[r²SCAN] rhombohedral MgCdO2 (No. 166): splitting between the lowest and next conduction bands at the conduction band minimum = 4.78 eV, smallest energy separation to the next band among states near the valence band maximum = 0.00 eV, minimum eigenvalue of the hole effective-mass tensor = 0.78 m_e, hole effective mass in the heaviest direction = 2.10 m_e, splitting between the spin-up and spin-down valence band maxima = 0.00 eV, energy separation to the next band at the valence band maximum = 1.23 eV
[HSE06 with spin-orbit coupling where it matters, at 300 K] tetragonal Ga4SnSb2Te (No. 121): m*_DOS,h (HSE06) = 0.46 m_e
[GGA-PBEsol] tetragonal Ti4O5 (No. 87): formation energy from the elements = -2.84 eV atom⁻¹
[r²SCAN] tetragonal YMn2Si2 (No. 139): K_0 = 128 GPa
[HSE] Co16Ge7VO32 (P-43m): formation energy from the elements = -1.67 eV atom⁻¹
[HSE] orthorhombic Cd2Sb2O7 (No. 74): cell volume per atom = 12.4 Å³/atom
[r²SCAN] trigonal Hf2Zr3N4 (No. 164): cell volume per atom = 13.2 Å³/atom
[r²SCAN] cubic LaCu3Fe4O12 (No. 204), neutral point defect V_O, O-rich: defect formation energy = 2.15 eV
[HSE] alpha-Zn2V2O7 (C2/c): HSE06 bulk modulus = 69 GPa, shear modulus (HSE06) = 33 GPa, elastic modulus E at the HSE06 level = 85 GPa [expt.: bulk modulus = 58 GPa (powder, synchrotron XRD under pressure)]
[r²SCAN] triclinic Ba4Au7AlF32 (No. 1): formation energy from the elements = -2.32 eV atom⁻¹
[HSEsol] BaCu2GeS4 (P3121): net spin moment = 0.00 μB/atom
[r²SCAN] BaO (F-43m): net spin moment = 0.00 μB/atom
[r²SCAN] monoclinic Ti5MoN6 (10-1) (No. 12): surface formation energy = 1.38 J/m²
[r²SCAN] tetragonal Pr2ScSi2 (No. 127): mean energy for a set of vacant lattice sites = 2.03 eV
[GGA-PBEsol] monoclinic Ba3CuGa2 (010) (No. 15): work function = 1.94 eV
[r²SCAN] HfNi6Si4 (R-3m), (20-25) surface: work function = 4.88 eV
[HSE] cubic Co17Ge7O32 (No. 215) (remark: the magnetic order is undecided): max. atomic moment = 3.01 μ_B, J_s = 0.75 T
[r²SCAN] orthorhombic ZrSn2 (010) (No. 70): surface formation energy = 1.11 J/m²
[r2SCAN+U] monoclinic Cu6Mn9O20 (No. 8): net spin moment = 0.83 μB/atom
[r²SCAN] hexagonal HfPtAl (No. 189): theoretical electronic band gap = 0.00 eV
[the study of adsorption in the RPA (on RPBE's orbitals and r2SCAN's structures)] monoclinic Ga2Te3 (010) (No. 9), sites: 1: RPA adsorption energy of H = 0.40 eV
[r²SCAN] triclinic YPd4Au7 (No. 2): formation energy from the elements = -0.34 eV atom⁻¹
[r2SCAN, harmonic] cubic Be32OSe31 (No. 215), element: O: single-axis r.m.s. atomic displacement √⟨u²⟩ of O at T = 298 K (r2SCAN meta-GGA) = 0.077 Å
[RPBE] tetragonal Y11Ge10 (No. 139) (remark: −1.31 eV and −0.90 eV on other faces): RPBE-calculated hydrogen adsorption energy ΔE_H* = -1.13 eV
[r2SCANh] tetragonal Mn2TiO4 (No. 95): theoretical minimum direct band gap = 2.36 eV, ρ = 4.58 g/cc, decomposition energy ΔE_d (compound minus competing phases) = -1 meV/atom [expt.: density = 4.49 g/cm³ (α)]
[HSE] rhombohedral Y3ScO6 (No. 148): theoretical electronic band gap = 6.22 eV
[r2SCAN+U+rVV10] triclinic Cu5O2(AsO4)2 (No. 2): elastic shear modulus = 46 GPa, elastic modulus = 120 GPa
[r2SCAN+U] monoclinic MnCrF5 (No. 15): elastic shear modulus = 37 GPa, elastic modulus = 96 GPa
[r²SCAN] Co2Pt3 (I4/mmm), (001) surface: surface formation energy = 1.64 J/m²
[HSE] TlBO2 (P41): theoretical minimum direct band gap = 3.79 eV
[r2SCAN+rVV10] Li2AuGe (F-43m), (111) surface: surface formation energy = 0.76 J/m²
[HSE] rhombohedral Tl2TiTeO6 (No. 146): theoretical electronic band gap = 2.08 eV